First-principles data

* InAlO$_{3}$ [R3c, rhombohedral], -0.5% biaxial strain in the (10-10) plane: SevenNet-0 (machine-learned potential) volume per atom 10.5 Å^3/atom
* Re$_{2}$SSe$_{3}$, isolated sheet: DFT-PBEsol average nearest-neighbor distance ⟨d$_{NN}$⟩ 2.439 angstrom, vertical distance between the top and bottom atoms 3.555 angstrom, cell parameter a 3.081 angstrom, unit-cell parameter b 5.823 angstrom, mean bond length between the Re site and its 6 nearest neighbours 2.498 angstrom
* V$_{2}$SnSiH$_{2}$ [Pmm2, orthorhombic], on the lattice of V2SnGeH2: DFT-PBEsol average nearest-neighbor distance ⟨d$_{NN}$⟩ 2.080 angstrom, mean bond length between the Si site and its 12 nearest neighbours 2.619 angstrom
* In2Ga2SSe3 [P3m1], +3% biaxial strain in the (0001) plane: PBE+D3(BJ) (remark: without LO-TO splitting) maximum zone-center phonon frequency (no LO-TO splitting) 268 cm⁻¹
* Ge$_{2}$Ti$_{2}$Te$_{5}$ [P$\bar{3}$m1, trigonal], +2% uniaxial strain along [11-20]: rev-vdW-DF2 (remark: doubtful) shortest Ge–neighbor distance in the first coordination shell 2.918 angstrom
* CuAu-I ordered InGaAs$_{2}$ [P$\bar{4}$m2, tetragonal]: PET-MAD-S 1.6 (machine-learned potential) energy per atom referenced to the Cm structure -5.53 meV per atom
* trigonal Te [P3$_{1}$21, trigonal]: r2SCAN+D4 theoretical direct gap E$_{g}$,dir 0.382 eV; vs observed: band gap 0.33 eV (0 K)
* Cd$_{2}$ZnS$_{3}$ [P3m1, trigonal], on the lattice of Cd2ZnSe3: DFT-PBE polycrystalline shear modulus in the Voigt-Reuss-Hill approximation 19.21 GPa, Young's modulus E in the Hill approximation 47.16 GPa, elastic constant C$_{11}$ 54.67 GPa, elastic constant C$_{12}$ 18.03 GPa, elastic constant C$_{13}$ 11.61 GPa
* MgTaNbO$_{6}$ [P$\bar{4}$2$_{1}$m, tetragonal], -0.8% uniaxial strain along [001]: MACE-MPA-0 (machine-learned potential) strain energy per atom 0.750 meV per atom, longitudinal stress in uniaxial tension (+) or compression (−) -2.545 GPa
* MgW$_{2}$ [Fd$\bar{3}$m, cubic]: DFT-PBE (remark: without LO-TO splitting) maximum zone-center phonon frequency (no LO-TO splitting) 227 cm⁻¹
* AlB2-type ScB$_{2}$, -1.5% uniaxial strain along [1-100]: DFT-r2SCAN N(E) within ~0.2 eV of E$_{F}$ 0.283 states/eV per atom, mean magnitude of the group velocity on the Fermi surface 6.335 10⁵ m/s, strain energy per atom 3.779 meV per atom, longitudinal stress in uniaxial tension (+) or compression (−) -7.816 GPa
* HfMn3Fe3Ge6 [P2], +2% uniaxial strain along [100], other dimensions held: PET-OMat-S (machine-learned potential) strain energy per atom 4.309 meV per atom, longitudinal stress in uniaxial tension (+) or compression (−) 4.922 GPa
* PbReS$_{2}$Se$_{2}$ [P3m1, trigonal], at 1.5 GPa: rev-vdW-DF2 cell parameter a 3.636 angstrom, c-axis lattice parameter 11.37 angstrom, crystallographic density D$_{x}$ 7.849 g cm⁻³, average nearest-neighbor distance ⟨d$_{NN}$⟩ 2.583 angstrom, shortest S–neighbor distance in the first coordination shell 2.389 angstrom, first-shell S bond distance (max.) 2.665 angstrom
* zinc-blende ZnSe [F-43m]: PBE+U theoretical direct gap E$_{g}$,dir 1.535 eV; vs observed: band gap 2.7 eV (zincblende, 298 K)
* RhCo [P-6m2], +1% biaxial strain in the (0001) plane: DFT-PBE magnetization M 1.19 μB/atom
* KAu$_{3}$S$_{2}$ [C2/m, monoclinic], +0.75% uniaxial strain along [001]: DFT-PBE (remark: doubtful: it relaxed to a cell whose proportions differ from the given one's by over 8%) theoretical direct gap E$_{g}$,dir 1.338 eV
* Ba4Ti3O10 [Cmce], -2.4% uniaxial strain along [010]: MACE-MPA-0 (machine-learned potential) volume per atom 14.1 Å^3/atom
* alpha-ThSi2-type CaSi$_{2}$: DFT (LDA) volume per atom 19.4 Å^3/atom; vs observed: CaSi2 (P-3m1): volume 22.25 Å³/atom (diffraction)
* PbSiO$_{3}$ [Pm$\bar{3}$m, cubic]: DFT-PBE (remark: without LO-TO splitting) maximum zone-center phonon frequency (no LO-TO splitting) 523 cm⁻¹
* La$_{2}$MnAlO$_{6}$ [P4/mmm, tetragonal]: PET-OMat-S (machine-learned potential) polycrystalline shear modulus in the Voigt-Reuss-Hill approximation 82.30 GPa, Young's modulus E in the Hill approximation 211.4 GPa, elastic constant C$_{11}$ 289.1 GPa, elastic constant C$_{12}$ 111.8 GPa, elastic constant C$_{13}$ 130.4 GPa, elastic constant C$_{33}$ 181.3 GPa
* Mg₇SeSTe₅ [#8]: SCAN electron effective mass 0.22 m₀
* orthorhombic Ca$_{2}$Si, -1% uniaxial strain along [010]: DFT-PBEsol cell parameter a 7.493 angstrom, unit-cell parameter b 4.742 angstrom, c-axis lattice parameter 8.972 angstrom, crystallographic density D$_{x}$ 2.255 g cm⁻³, average nearest-neighbor distance ⟨d$_{NN}$⟩ 3.002 angstrom, shortest Ca–neighbor distance in the first coordination shell 2.951 angstrom; vs observed: Ca2Si (Pnma): a = 7.691, b = 4.817, c = 9.048 Å (powder, diffraction, on the paper's own axes); unstrained Ca2Si (PbCl2 type, Pnma): density 2.17 g/cm³
* VSnSe$_{4}$, isolated sheet: vdW-DF-cx (remark: doubtful) magnetization M 0.15 μB/atom
* LiCrRu$_{2}$ [Fm$\bar{3}$m, cubic], -1% biaxial strain in the (001) plane: PET-MAD-S 1.6 (machine-learned potential) frequency of the lowest Γ-point optical mode (negative values denote imaginary frequencies) 153.6 cm⁻¹
* Ce2SnPbO6 [R3], +1% biaxial strain in the (0001) plane: DFT-PBEsol strain energy per atom 1.365 meV per atom, direction-averaged in-plane stress σ$_{ip}$ (positive for tension) 1.561 GPa
* Ga$_{4}$PAsSb$_{2}$ [P1, triclinic], +1.5% uniaxial strain along [100]: DFT-PBE theoretical band gap E$_{g}$ 0.00 eV
* PdNi [R$\bar{3}$m, rhombohedral], -0.75% biaxial strain in the (0001) plane: MEAM (force field) volume per atom 13.1 Å^3/atom
* KLaSi$_{4}$ [Pmmm, orthorhombic], +3% biaxial strain in the (100) plane: DFT-PBE cell parameter a 3.925 angstrom, unit-cell parameter b 4.818 angstrom, c-axis lattice parameter 7.629 angstrom, crystallographic density D$_{x}$ 3.342 g cm⁻³, average nearest-neighbor distance ⟨d$_{NN}$⟩ 2.683 angstrom, shortest La–neighbor distance in the first coordination shell 3.321 angstrom
* In2Al5P2As5 [R3m]: PET-MAD-S 1.6 (machine-learned potential) ΔH$_{f}$ -0.55 eV/atom
* 2H-SiC [P63mc], +1.5% biaxial strain in the (0001) plane: PBE0@PBE theoretical direct gap E$_{g}$,dir 5.521 eV; vs observed: unstrained SiC (3C, F-43m): smallest direct gap 6.0 eV (298 K)
* NiAg [P4/mmm, tetragonal]: RPBE mean magnitude of the group velocity on the Fermi surface 2.646 10⁵ m/s, largest local magnetic moment (spin contribution) 0.346 Bohr magnetons
* HfTlAlAs2 [P-4m2]: DFT-PBEsol cell parameter a 4.056 angstrom, c-axis lattice parameter 7.915 angstrom, crystallographic density D$_{x}$ 7.137 g cm⁻³, average nearest-neighbor distance ⟨d$_{NN}$⟩ 2.724 angstrom